Crystal & Space group & System & Functional & Remark & Result & experiment \\
\hline
SbAlPAs & Pmm2 & at 1 GPa & PBE & - & lattice constant a 3.957 angstrom; calculated density 4.021 g/cc; ⟨d$_{NN}$⟩ 2.482 angstrom; avg. NN distance at the Sb site (4 neighbors) 2.733 angstrom & - \\
dyscrasite (Ag$_3$Sb) & No. 25 & biaxially strained by -2% in the (100) plane & r2SCAN & - & near-Fermi-level density of states (DOS, window half-width ≈ 0.2 eV) 0.269 states/eV per atom; mean in-plane normal stress in the tension-positive convention -1.104 GPa & - \\
fct CoPt & - & - & MACE-MPA-0 (machine-learned potential) & - & mean atomic volume 13.5 Å^3/atom & volume = 13.34 Å³/atom (diffraction) \\
LaY2ScO6 & P3m1 & - & PBE & doubtful & harmonic average of the effective mass of holes over crystal directions 1.547 m0 & - \\
wurtzite CdSe & No. 186 & - & PBE0@PBE & - & calculated smallest valence-to-conduction band gap at the same k-point 2.029 eV & band gap = 1.74 eV (300 K) \\
Ca2FeAl2O6 & P1 & - & PBE+U & - & net magnetic moment μ 0.35 Bohr magnetons per atom & - \\
Mg$_4$Co$_3$Ni$_5$ & No. 194 & - & PBE & - & lattice constant a 4.779 angstrom; lattice parameter c 15.95 angstrom & - \\
La$_2$YLuO$_6$ & No. 156 & at 3 GPa & MACE-MPA-0 (machine-learned potential) & - & mean atomic volume 14.5 Å^3/atom & - \\
Ca$_3$Ag$_3$PSb$_2$ & No. 174 & - & PBEsol & without LO-TO splitting & top zone-centre optical mode 240 cm-1 & - \\
PdP2 & C2/c & on the lattice of NiP2 & PBEsol & - & ⟨d$_{NN}$⟩ 2.147 angstrom; avg. NN distance at the Pd site (4 neighbors) 2.212 angstrom & - \\
Ni$_3$In$_2$PBr & No. 160 & biaxially strained by -2% in the (0001) plane & PBEsol & - & strain perpendicular to the (0001) plane 1.542 % & - \\
ordered W$_{0.5}$Mo$_{0.5}$ & No. 65 & biaxially strained by -2% in the (001) plane & LDA & - & mean atomic volume 15.0 Å^3/atom & - \\